{"formula": "molybdenum triboride (MoB3)", "sg": "R-3m", "case": "(20-25) slab", "xc": "DFT (r2SCAN)", "γ_surf [J/m²]": 3.11}
{"formula": "TbRuGa3", "sg": "Pm-3m", "case": "N_i center", "xc": "DFT (r2SCAN)", "remark": "sensitive to the k-mesh", "binding energy for single-N insertion [eV]": 0.37}
{"formula": "ScMgMo", "sg": "P4/nmm", "case": "(001) surface", "xc": "RPBE", "E_ad of O using RPBE [eV]": -1.83}
{"formula": "Ti3Mn2Rh (10-12) surface", "sg": "P-3m1", "xc": "DFT (r2SCAN)", "work function φ [eV]": 4.42}
{"formula": "AlSb", "sg": "F-43m", "lab value": "band gap 1.6 eV (zincblende, 0 K)", "xc": "hybrid DFT (HSE06)", "calculated bandgap energy [eV]": 1.77}
{"formula": "HfRe2", "sg": "P6_3/mmc", "case": "species: O2", "xc": "DFT (r2SCAN)", "exothermicity of the O2 uptake reaction [eV per molecule]": 10.33, "O2 uptake by weight in the first reaction step [%]": 3.4}
{"formula": "ZrAl", "sg": "Fm-3m", "case": "spin-paired calculation", "lab value": "ZrAl (Cmcm): density 5.02 g/cm³ (X-ray density, Guinier X-ray diffraction)", "xc": "DFT (r2SCAN)", "density ρ [g/cc]": 4.55, "cohesive energy [eV atom⁻¹]": 4.61, "Fermi-level density of states [per eV per atom]": 0.806}
{"formula": "Hf3ZrN", "sg": "Cm", "xc": "DFT (LDA)", "shear modulus [GPa]": 66, "tensile modulus [GPa]": 171}
{"formula": "Sc3As2S", "sg": "Immm", "xc": "DFT (r2SCAN)", "net magnetic moment μ [Bohr magnetons per atom]": 0.00}
{"formula": "Fe7Pt6", "sg": "R-3m", "case": "Ne_i center", "xc": "DFT (r2SCAN)", "remark": "sensitive to the k-mesh", "binding energy for single-Ne insertion [eV]": -6.11}
{"formula": "ZnGaPS", "sg": "P3m1", "xc": "hybrid DFT (HSE06)", "calculated E_g (direct) [eV]": 2.09}
{"formula": "Na4CuO3 (010) surface", "sg": "Cc", "xc": "DFT (r2SCAN)", "work function φ [eV]": 2.94}
{"formula": "SrIr4B4", "sg": "P42/n", "case": "(100) surface", "xc": "RPBE", "remark": "on (100), next to Ir", "DFT-RPBE energy of side-by-side H2 dissociation products [eV]": -0.62}
{"formula": "Y3Zn4Al7", "sg": "C2/m", "xc": "DFT (r2SCAN)", "E_surf for the lowest-energy termination of the most easily formed face [J/m²]": 1.16, "electron work function for the energetically most favorable surface orientation and termination [eV]": 4.07}
{"formula": "roquesite (copper indium sulfide)", "lab value": "volume 21.20 Å³/atom (diffraction)", "xc": "DFT (r2SCAN)", "cell volume per atom [Å^3/atom]": 21.2}
{"formula": "Sc2CuSb4", "sg": "P-4m2", "xc": "DFT (r2SCAN)", "formation energy per atom [eV atom⁻¹]": -0.57}
{"formula": "MgZrGa2", "sg": "P4/mmm", "xc": "DFT (r2SCAN)", "formation energy per atom [eV atom⁻¹]": -0.48}
{"formula": "defect chalcopyrite cadmium thioaluminate", "sg": "I-4", "lab value": "volume 22.82 Å³/atom (diffraction)", "xc": "hybrid DFT (HSE06)", "cell volume per atom [Å^3/atom]": 22.9}
{"formula": "Li3Cd3Sn", "sg": "R-3m", "xc": "DFT (r2SCAN)", "density ρ [g/cc]": 5.85, "decomposition energy ΔE_d (compound minus competing phases) [meV atom⁻¹]": 18, "cohesive energy [eV atom⁻¹]": 1.89, "Fermi-level density of states [per eV per atom]": 0.14}
{"formula": "Ta3W13", "sg": "Pm-3m", "xc": "DFT (r2SCAN)", "bulk modulus [GPa]": 299}
{"formula": "BiSb3S6 (10-1) surface", "sg": "P2_1/m", "xc": "r²SCAN+rVV10", "γ_surf [J/m²]": 0.28}
{"formula": "YMoN2", "sg": "C2/m", "xc": "DFT (r2SCAN)", "net magnetic moment μ [Bohr magnetons per atom]": 0.00}
{"formula": "BaPtIn6", "sg": "P4/mmm", "xc": "DFT (r2SCAN)", "density ρ [g/cc]": 8.00, "decomposition energy ΔE_d (compound minus competing phases) [meV atom⁻¹]": 18, "cohesive energy [eV atom⁻¹]": 3.29, "Fermi-level density of states [per eV per atom]": 0.31}
{"formula": "UNb2O7", "sg": "Cmcm", "case": "neutral V_O center", "xc": "DFT (r2SCAN)", "total magnetic moment change ΔM upon vacancy formation [μ_B]": 1.6}